Computed values

With r2SCAN+U+rVV10, we obtain for KVSbI<sub>6</sub> (P312, no. 149) a 5p orbital population per Sb atom (occupied states) of 2.4, a 5p orbital population per I atom (occupied states) of 5.4 and an occupied I 5p band center relative to the valence band maximum of -2.14 eV.
Calculations on nickel indium antimonide (Ni<sub>5</sub>InSb) (P4/mmm, no. 123) with DFT-HSE06 yield a computed band gap including spin-orbit coupling of 0.00 eV.
Calculations on Co2RhIr9 (P4/mmm) with DFT-r2SCAN yield a 3d orbital population per Co atom (occupied states) of 7.6, a band center ε_3d − E<sub>F</sub> of occupied Co states of -2.88 eV, a 4d orbital population per Rh atom (occupied states) of 8.1, a band center ε_4d − E<sub>F</sub> of occupied Rh states of -3.70 eV, a 5d orbital population per Ir atom (occupied states) of 7.9 and a band center ε_5d − E<sub>F</sub> of occupied Ir states of -3.72 eV.
With r2SCAN+rVV10, we obtain for La<sub>6</sub>GeP<sub>2</sub>S<sub>3</sub> (C2/m, no. 12) a Re ε<sub>r</sub> at 633 nm wavelength of 4.2 and an Im(ε) at 633 nm of 4.3.
With DFT-r2SCAN, we obtain for V2Co3Pt (Cmmm) a Fermi-level DOS projected onto V 3d orbitals (per eV per V atom) of 0.81, a Fermi-level DOS projected onto Co 3d orbitals (per eV per Co atom) of 0.55 and a Fermi-level DOS projected onto Pt 5d orbitals (per eV per Pt atom) of 0.31.
With DFT-r2SCAN, we obtain for potassium copper scandium sulfide (KCuScS<sub>3</sub>) (P2<sub>1</sub>/m, no. 11) a band center ε_3p − E<sub>F</sub> of occupied S states of -2.25 eV.
Calculations on barium zinc antimonide (BaZn<sub>2</sub>Sb<sub>2</sub>) (Pnma, no. 62) with r2SCAN+rVV10 yield a bulk modulus B<sub>0</sub> of 48 GPa.
Calculations on the 119Sn Mössbauer effect in MgTaSn intermetallic (P4/nmm, no. 129) with DFT-r2SCAN yield a Sn isomer shift relative to CaSnO<sub>3</sub> or SnO<sub>2</sub> of 1.73 mm/s, a Sn quadrupole splitting of 0.45 mm/s, a zz component of the Sn electric-field-gradient tensor in its principal axis system of -5.40 ×10²¹ V/m² and an asymmetry parameter of the electric field gradient at Sn of 0.00.
With DFT-HSE06, we obtain for rubidium potassium rhenium oxide (RbKRe<sub>2</sub>O<sub>8</sub>) (C2/m, no. 12) a computed minimum direct energy gap of 5.99 eV, a computed band gap including spin-orbit coupling of 5.88 eV and a computed smallest direct gap including spin–orbit coupling (SOC) of 5.97 eV.
With DFT-r2SCAN, we obtain for Gd<sub>2</sub>SiO<sub>4</sub>(CO<sub>3</sub>) (P-1, no. 2) a stiffness matrix element C<sub>24</sub> of 8.2 GPa, a stiffness matrix element C<sub>25</sub> of -7.9 GPa, a stiffness matrix element C<sub>26</sub> of 14.4 GPa, a stiffness matrix element C<sub>34</sub> of 24.4 GPa, a stiffness matrix element C<sub>35</sub> of 0.4 GPa and a stiffness matrix element C<sub>36</sub> of 5.1 GPa.
Calculations on wolframite-type FeWO<sub>4</sub> with r2SCAN+U yield a slope of E<sub>g</sub> versus pressure of -25.3 meV/GPa, a computed derivative of the band gap with respect to ln V of 3.97 eV, a computed direct band gap deformation potential ∂E<sub>g</sub>,dir/∂ln V of 3.82 eV, a volume dependence of the magnetic moment, ∂ln m/∂ln V of 0.08 and a bulk modulus (K) of 157 GPa. In experiments on it, the bulk modulus is 136 GPa (powder, high-pressure XRD to 20 GPa).
With DFT-r2SCAN, we obtain for Y<sub>2</sub>RhPt<sub>3</sub>Ga<sub>4</sub> intermetallic (P-4m2, no. 115) a cell volume per atom of 18 Å3/atom.
Calculations on CaBiO(CO<sub>3</sub>)F (Pcca, no. 54) with DFT-r2SCAN yield a size of the Bi NMR quadrupolar coupling C<sub>Q</sub> of 285 MHz, a highest pure quadrupole resonance frequency of bismuth of 47.4 MHz, a zz component of the C electric-field-gradient tensor in its principal axis system of 4.30 ×10²¹ V/m², an asymmetry parameter of the electric field gradient at C of 0.24, a zz component of the F electric-field-gradient tensor in its principal axis system of 1.18 ×10²¹ V/m² and an asymmetry parameter of the electric field gradient at F of 0.19.
Calculations on Au4InSnSb2 (I4/mmm) with DFT-r2SCAN yield a 5s orbital population per Sn atom (occupied states) of 1.7, a band center ε_5s − E<sub>F</sub> of occupied Sn states of -7.04 eV, a 5p orbital population per Sn atom (occupied states) of 2.5, a band center ε_5p − E<sub>F</sub> of occupied Sn states of -3.45 eV, a 5s orbital population per Sb atom (occupied states) of 1.8 and a band center ε_5s − E<sub>F</sub> of occupied Sb states of -9.24 eV.
Calculations on BaSiF<sub>6</sub> (R-3m, no. 166) with DFT-r2SCAN yield an E_above_hull of 40 meV/atom, an energy of cohesion of 5.30 eV atom⁻¹ and a calculated density of 4.36 g/cm^3. Experimentally, it has a density of 4.279 g/cm³ (listed as specific gravity).
Calculations on strontium telluride (SrTe<sub>3</sub>) (P4/mmm, no. 123) with r2SCAN+rVV10 yield a cell volume per atom of 35 Å3/atom.
With DFT-r2SCAN, we obtain for ScMg2Co (P4mm) a λ at the reflectance dip of 630 nm and a reflectance at the dip of 50 %.
With DFT-r2SCAN, we obtain for holmium palladium germanide (HoPdGe) (Pmmn, no. 59) a Fermi-level DOS projected onto Ho 5d orbitals (per eV per Ho atom) of 0.36, a Fermi-level DOS projected onto Pd 4d orbitals (per eV per Pd atom) of 0.17, a Fermi-level DOS projected onto Ge 4s orbitals (per eV per Ge atom) of 0.014 and a Fermi-level DOS projected onto Ge 4p orbitals (per eV per Ge atom) of 0.30.
Calculations on MgBi<sub>2</sub> intermetallic (C2/m, no. 12) with r2SCAN+rVV10 yield an average QTAIM charge of Mg of 1.46 e and an average QTAIM charge of Bi of -0.73 e.
With DFT-r2SCAN, we obtain for calcium bismuth neptunium oxide (CaBi<sub>2</sub>NpO<sub>8</sub>) (Cmmm, no. 65) an E<sub>form</sub> of -2.1 eV atom⁻¹.
Calculations on silver gold fluoride (Ag<sub>2</sub>AuF) (R3m, no. 160) with DFT-r2SCAN yield a ρλ along the worst axis of 71.8 ×10⁻¹⁶ Ω m².
Calculations on thallium strontium manganese fluoride (Tl<sub>4</sub>SrMn<sub>3</sub>F<sub>12</sub>) (Im-3m, no. 229) with r2SCAN+U shifted to the HSE06 gap yield a direct absorption onset at α = 10 μm⁻¹ of 5.95 eV, an absorption coefficient at 589 nm from direct transitions of 0.00 per μm and an ideal PCE at 0.5 μm absorber thickness (direct transitions only) of 0.0 %.
With r2SCAN+rVV10, we obtain for CuMnP2Se6 (C2) a site-resolved magnetic moment (Cu) of -0.23 μ_B and a site-resolved magnetic moment (Mn) of 4.23 μ_B.
Calculations on indium oxide (In<sub>2</sub>O<sub>3</sub>) (R-3, no. 148) with DFT-HSE06 yield a computed minimum direct energy gap of 2.74 eV and a computed band gap including spin-orbit coupling of 2.74 eV. As measured, In2O3 (Ia-3) has a band gap of 2.95 eV (ceramic, diffuse reflectance). As measured, In2O3 (bixbyite, Ia-3) has a band gap of 2.9 eV (direct).
Calculations on AgPdCrO4 (Imma) with DFT-HSE06 yield a computed band-gap energy of 1.6 eV.
Calculations on yttrium oxide (Y<sub>4</sub>O) (Pm-3m, no. 221) with DFT-r2SCAN yield a calculated density of 4.93 g/cm^3.
With DFT-r2SCAN, we obtain for thallium indium plutonium oxide (Tl<sub>2</sub>InPu<sub>3</sub>O<sub>12</sub>) (C2, no. 5) an effective hole mass parallel to b of 4.3 m₀, a m<sub>h</sub>* (25° from c*) of 5.2 m₀ and a hole eff. mass (4° from [10−1]) of 22 m₀.
With r2SCAN+U shifted to the HSE06 gap, we obtain for NiP<sub>4</sub>O<sub>11</sub> (P2<sub>1</sub>/c, no. 14) a long-wavelength refractive index of 1.58, a high-frequency relative permittivity of 2.51, a refractive index at 589 nm of 1.60, a long-wavelength Δn of 0.038, a birefringence value (Δn) at λ = 589 nm of 0.039 and an Abbe number (ν<sub>d</sub>) of 76.
With DFT-r2SCAN, we obtain for Ba<sub>4</sub>Mg<sub>3</sub>In<sub>2</sub> intermetallic (C2/m, no. 12) a stiffness matrix element C<sub>11</sub> of 19.2 GPa, a stiffness matrix element C<sub>12</sub> of 13.2 GPa, a stiffness matrix element C<sub>13</sub> of 11.6 GPa, a stiffness matrix element C<sub>22</sub> of 39.0 GPa, a stiffness matrix element C<sub>23</sub> of 15.5 GPa and a stiffness matrix element C<sub>33</sub> of 27.0 GPa.
With r2SCAN+U, we obtain for barium lanthanum manganese oxide (Ba<sub>4</sub>LaMn<sub>3</sub>O<sub>12</sub>) (R-3m, no. 166) an E<sub>form</sub> of -2.7 eV atom⁻¹.
Calculations on KLiSO<sub>4</sub> (Pna2<sub>1</sub>, no. 33) with DFT-r2SCAN yield an electron effective mass along c of 0.60 m₀, an electron effective mass along the b axis of 0.61 m₀ and an electron effective mass along the a axis of 0.64 m₀.
With DFT-HSE06, we obtain for HgTeI (C2/m, no. 12) a computed minimum direct energy gap of 1.61 eV, a computed band gap including spin-orbit coupling of 1.25 eV and a computed smallest direct gap including spin–orbit coupling (SOC) of 1.55 eV.